A15 V3Ir (Pm-3n, no. 223) was studied in vdW-DF-cx, where its unit-cell edge length a equals 4.736 Å. As measured, V3Ir (Pm-3n) has a = 4.788 Å (A15). intermetallic Sc2Al (P63/mmc, no. 194) was studied in SCAN, where its unit-cell edge length a equals 4.879 Å and its lattice parameter c equals 6.169 Å. As measured, it has a = 4.888, c = 6.166 Å (Ni2In type, powder, X-ray diffraction). Within r2SCAN-L, δ-hafnium nitride is found to have a unit-cell edge length a of 4.538 Å. When it is measured, a = 4.525 Å. Within r2SCAN, B2 LuPd is found to have a unit-cell edge length a of 3.428 Å. In experiments on it, a = 3.415 Å (CsCl type). monoclinic germanium phosphide was studied in r2SCANh, where its unit-cell edge length a equals 16.476 Å, its lattice parameter b equals 3.620 Å, its lattice parameter c equals 9.662 Å and its β angle equals 107.51 deg. In experiments on it, a = 15.14, b = 3.638, c = 9.19 Å (on the paper's own axes). La3CuO2S3 (Pnma, no. 62) was studied in vdW-DF-cx, where its unit-cell edge length a equals 13.925 Å, its lattice parameter b equals 3.904 Å and its lattice parameter c equals 12.385 Å. Experiment gives La3CuO2S3 (Pnma) a = 14.032, b = 3.934, c = 12.521 Å (diffraction, on the paper's own axes). Within r2SCAN+rVV10, rhombohedral cesium germanium tribromide is found to have a unit-cell edge length a of 7.827 Å and a lattice parameter c of 9.849 Å. Experiment gives it a = 7.899, c = 9.998 Å (powder X-ray diffraction). Ta3N5 (Cmcm) was studied in HSE06, where its unit-cell edge length a equals 3.867 Å, its lattice parameter b equals 10.244 Å and its lattice parameter c equals 10.275 Å. Experiment gives it a = 3.893, b = 10.264, c = 10.264 Å (diffraction, on the paper's own axes). B3 beryllium selenide was studied in LAK, where its unit-cell edge length a equals 5.199 Å. When it is measured, a = 5.139 Å (sphalerite, 298 K). intermetallic Ce3Pd3Bi4 (I-43d, no. 220) was studied in PBE, where its unit-cell edge length a equals 10.067 Å. In experiments on Ce3Pd3Bi4 (I-43d), a = 10.052 Å (X-ray diffraction). Within r2SCAN, CsCl-type TmCd (Pm-3m) is found to have a unit-cell edge length a of 3.669 Å. When it is measured, a = 3.663 Å (CsCl type, 298 K). Within HSE06, rhenium carbide (Re2C) (P63/mmc, no. 194) is found to have a unit-cell edge length a of 2.834 Å and a lattice parameter c of 9.788 Å. Experiment gives it a = 2.842, c = 9.858 Å (powder XRD). Within AM05, B3 beryllium telluride is found to have a unit-cell edge length a of 5.623 Å. When BeTe (F-43m) is measured, a = 5.59 Å (zincblende). Within rVV10, cesium mercury tin selenide (Cs2HgSn3Se8) (P212121, no. 19) is found to have a unit-cell edge length a of 8.051 Å, a lattice parameter b of 12.648 Å and a lattice parameter c of 18.785 Å. Experiment gives Cs2HgSn3Se8 (P212121) a = 7.92, b = 12.666, c = 18.538 Å (293 K, diffraction, on the paper's own axes). yttrium nickel borocarbide (I4/mmm, no. 139) was studied in BLYP, where its unit-cell edge length a equals 3.590 Å and its lattice parameter c equals 10.522 Å. In experiments on it, a = 3.526 Å (298 K). Within rVV10, Heusler Co2MnSi is found to have a unit-cell edge length a of 5.648 Å. When Co2MnSi (Fm-3m) is measured, a = 5.654 Å. cubic perovskite KMnF3 (Pm-3m) was studied in LAK, where its unit-cell edge length a equals 4.192 Å. In the lab, it shows a = 4.182 Å (cubic perovskite, X-ray diffraction). Cs3Sb2I9 (P-3m1) was studied in r2SCANh, where its unit-cell edge length a equals 8.538 Å and its lattice parameter c equals 10.500 Å. Experimentally, it has a = 8.46, c = 10.398 Å (X-ray diffraction). full-Heusler Ru2TiSn was studied in LAK, where its unit-cell edge length a equals 6.332 Å. MoF5 (C2/m) was studied in r2SCAN, where its unit-cell edge length a equals 9.593 Å, its lattice parameter b equals 14.275 Å, its lattice parameter c equals 5.151 Å and its β angle equals 96.53 deg. Experimentally, MoF5 (C2/m) has a = 9.65, b = 14.245, c = 5.31 Å (293 K, powder XRD, on the paper's own axes). Within revTPSS, CdCl2-type nickel(II) chloride (remark: it relaxed far from the starting structure) is found to have a unit-cell edge length a of 3.459 Å and a lattice parameter c of 21.732 Å. As measured, NiCl2 (R-3m) has a = 3.465, c = 17.304 Å (single crystal, single-crystal X-ray diffraction). Within HSE06, nickel phosphorus trisulfide (C2/m, no. 12) is found to have a unit-cell edge length a of 5.850 Å, a lattice parameter b of 10.132 Å, a lattice parameter c of 7.516 Å and a β angle of 105.92 deg. Experimentally, it has a = 5.812 Å (on the paper's own axes). Within r2SCAN+D4, Rb4Ge(P2S6)2 (C2/c) is found to have a unit-cell edge length a of 12.283 Å, a lattice parameter b of 8.056 Å, a lattice parameter c of 23.639 Å and a β angle of 100.44 deg. hexagonal ReB2 (P63/mmc) was studied in MS2, where its unit-cell edge length a equals 2.882 Å and its lattice parameter c equals 7.480 Å. Measurements on it find a = 2.9, c = 7.478 Å (hexagonal, powder).